{"compound": "NbNiSi3", "space_group": "Cmmm", "system": "-1.6% uniaxial strain along [001]", "method": "HISS", "calculated VBM–CBM gap [eV]": 0.00}
{"compound": "tetragonal Sr2CuFeO3Se", "space_group": "P4/nmm, No. 129", "method": "r2SCAN meta-GGA", "electronic DOS in a window of about ±0.4 eV centered on the Fermi energy [states/eV per atom]": 0.170, "spin polarisation near the Fermi level [%]": -54.50, "max. atomic spin moment m_s [μB]": 3.921, "lab value": "ordered moment 4.07 μB (for Fe, 1.5 K, neutron powder diffraction)"}
{"compound": "Ca2HfBiO6", "space_group": "R3", "system": "+1% uniaxial strain along [1-100]", "method": "r2SCAN meta-GGA", "cell volume per atom [A^3/atom]": 14.0}
{"compound": "rhombohedral LiLa2FeO6", "space_group": "R-3, No. 148", "method": "HSE06 hybrid DFT", "remark": "not the ground state", "CBM effective mass [m₀]": 1.59}
{"compound": "Pb4Sn4SeTe7", "space_group": "R3m", "method": "DFT (PBEsol)", "cell volume per atom [A^3/atom]": 31.6}
{"compound": "tetragonal Fe2ZrGa2", "space_group": "I4/mmm, No. 139", "method": "DFT (PBEsol)", "total magnetic moment per atom [μB per atom]": 0.81}
{"compound": "monoclinic Ag5Zn3", "space_group": "P2/m, No. 10", "method": "MACE-MPA-0 (machine-learned potential)", "cell volume per atom [A^3/atom]": 16.7}
{"compound": "tetragonal TiIrO4", "space_group": "I41md, No. 109", "method": "r2SCAN meta-GGA", "a-axis lattice constant [Å]": 6.509, "unit-cell parameter c [Å]": 6.002, "density [g/cc]": 7.943, "mean NN distance [Å]": 1.938}
{"compound": "trigonal Hf2ZrNbS8", "space_group": "P3m1, No. 156", "system": "at 6 GPa", "method": "r2SCAN+D3(BJ)", "a-axis lattice constant [Å]": 3.495, "unit-cell parameter c [Å]": 21.90, "density [g/cc]": 5.719, "mean NN distance [Å]": 2.496, "minimum first-shell distance around Zr [Å]": 2.513, "longest Zr–X distance (X = first-shell neighbor) [Å]": 2.515}
{"compound": "orthorhombic Ga2SeTe2", "space_group": "Imm2, No. 44", "system": "+0.75% uniaxial strain along [100]", "method": "DFT (PBEsol)", "cell volume per atom [A^3/atom]": 29.0}
{"compound": "α-UCdO4", "system": "+4.5% biaxial strain in the (0001) plane, other dimensions held", "method": "r2SCAN meta-GGA", "directional harmonic mean hole mass ⟨1/m_h*⟩⁻¹ [m₀]": 2.179, "strain energy per atom [meV per atom]": 52.60, "mean in-plane stress σ_∥ (positive = tensile) [GPa]": 12.82}
{"compound": "monoclinic InAl2GaAs2Bi2", "space_group": "Cm, No. 8", "system": "on the lattice of InAl2GaAs2Sb2", "method": "HSE06 hybrid DFT", "calculated direct gap E_g,dir [eV]": 0.449, "median of the energy distribution of optical transitions [eV]": 3.819}
{"compound": "orthorhombic Nb6Mg3Ag", "space_group": "Amm2, No. 38", "system": "on the lattice of Nb6AgHg3", "method": "PET-OMat-S (machine-learned potential)", "shear modulus (VRH average) [GPa]": 39.12, "Hill Young's modulus E_H [GPa]": 102.2, "VRH Poisson's ratio": 0.307, "v_L (polycrystal) [km s⁻¹]": 4.705, "polycrystalline shear wave velocity [km s⁻¹]": 2.485, "elastic Debye temperature θ_D [K]": 308.1}
{"compound": "NbSn2Se2S4", "space_group": "C2/m", "system": "+1.5% biaxial strain in the (001) plane, other dimensions held", "method": "HSE06+D3(BJ)", "calculated VBM–CBM gap [eV]": 0.00}
{"compound": "AgCu", "space_group": "R-3m", "system": "-0.75% uniaxial strain along [0001]", "method": "r2SCAN+rVV10", "electronic DOS in a window of about ±0.2 eV centered on the Fermi energy [states/eV per atom]": 0.273, "avg. Fermi velocity v_F [10⁵ m/s]": 12.79}
{"compound": "rhombohedral Sc2RuAlO6", "space_group": "R-3, No. 148", "method": "WC", "total magnetic moment per atom [μB per atom]": 0.10}